Calculated properties

1. tetragonal SrTiO₃ (space group I4/mcm): HSE06 hybrid DFT cell volume per atom 12 Å^3/atom [experimental value: volume = 11.84 Å³/atom (diffraction)]
2. C₄H₉N₇ (space group P2₁/m), at 4 gigapascals: r²SCAN+rVV10 conduction-band effective mass 2.82 m_0
3. Bi₂OS₂ (space group P4/nmm), at 2 gigapascals: rev-vdW-DF2 hole effective mass (harmonic mean over directions) 0.202 m_0
4. W₂S₃Se (space group R3m), ordered R3m structure with 5% unlike-atom pairs: rVV10 total energy with respect to the R3m configuration with 20% unlike-atom pairs 0.114 meV/atom
5. Cd2LaNi (space group Cmcm), -0.75% uniaxial strain along [010]: DFT (PBEsol) computed VBM–CBM gap 0.0 eV
6. Sr₂Au₃Ag₄ (space group Fmmm): HISS computed VBM–CBM gap 0.0 eV
7. Bi₆O₈Te (space group R3̄): evGW0@r²SCAN strong-absorption edge at α = 10 × 10⁴ cm⁻¹ 3.225 eV, spectral reflectance at 589 nm 20.17 %, n at 589 nm 2.630, k at 589 nm 0.000, n at 193 nm 1.948, k at 193 nm 1.530
8. Zr₃GeN (space group Cmcm): r2SCAN meta-GGA length of lattice vector a 3.495 Å, cell length b 11.18 Å, lattice parameter c 8.643 Å, theoretical density 7.086 g/cm³, ⟨dNN⟩ 2.377 Å
9. HfTa₂CrC₄ (space group C2/m): r2SCAN meta-GGA computed VBM–CBM gap 0.0 eV
10. CrAl₂ (space group Pnma), spin-polarized, FM: r2SCAN meta-GGA length of lattice vector a 5.238 Å, cell length b 3.931 Å, lattice parameter c 8.215 Å, theoretical density 4.161 g/cm³, ⟨dNN⟩ 2.577 Å
11. Sr2Ti2As2OF2 (space group I4/mmm), on the lattice of Sr2Ti2Sb2OF2: TPSS mean density of states in a window of roughly ±0.2 eV centred on EF 0.420 states/eV per atom
12. Ti₂TaMoGeSi (space group Pm): MS0 mean density of states in a window of roughly ±0.4 eV centred on EF 0.640 states/eV per atom
13. Mg₂Sn₅S₅Se₂ (space group R3m), (101̄0)-plane biaxial strain: -0.8%: r2SCAN meta-GGA cell volume per atom 23 Å^3/atom
14. RuRh₈ (space group I4/mmm), (001)-plane biaxial strain: +2%: r2SCAN meta-GGA computed VBM–CBM gap 0.0 eV
15. SrWO₄ (space group I4₁/amd), in the BaWO₄ lattice: HSE06 hybrid DFT elastic stiffness constant C33 76.01 GPa, elastic stiffness constant C44 15.30 GPa, isotropic Poisson ratio (VRH) 0.263, polycrystalline longitudinal sound velocity 3.174 km s⁻¹, speed of sound (shear waves, polycrystal) 1.800 km s⁻¹, θD from the mean sound velocity 221.8 K
16. MnRuI₆ (space group C2/m): rev-vdW-DF2 mean density of states in a window of roughly ±0.2 eV centred on EF 0.868 states/eV per atom, spin polarization near the Fermi level 6.52 %, highest spin moment of any atom 3.821 μ_B
17. IrCuC₄ (space group Cmmm): HSE06 hybrid DFT computed VBM–CBM gap 0.0 eV
18. Ba₅V₅O₁₄ (space group P3̄m1), +1.5% biaxial strain in (0001), no Poisson relaxation: r2SCAN meta-GGA mean density of states in a window of roughly ±0.4 eV centred on EF 0.268 states/eV per atom, spin polarization near the Fermi level 96.55 %, highest spin moment of any atom 2.050 μ_B
19. Ti5CoZn4 (space group P4/mmm): r²SCAN+rVV10 cell volume per atom 15 Å^3/atom
20. LuCrB4 (space group Cmmm): r2SCAN meta-GGA formation energy per atom -0.7 eV atom⁻¹
21. CO₂ (space group P4₂/mnm), at 1.5 gigapascals: rVV10 cell volume per atom 13 Å^3/atom [experimental value: CO2 (Pa-3) at ambient pressure: volume = 14.82 Å³/atom (150 K, diffraction)]
22. SbGa3Se6 (space group P21/m), on the lattice of SbAs3Se6: HSE06+D3(BJ) computed VBM–CBM gap 1.3 eV
23. PbGe2Si5 (space group Pmm2): GFN1-xTB (tight binding) compression modulus 68 GPa
24. Te2SeSO8 (space group Cm), -1.6% uniaxial strain along [100]: DFT (PBEsol) strain energy 1.249 meV/atom, uniaxial stress (tension positive) -1.316 GPa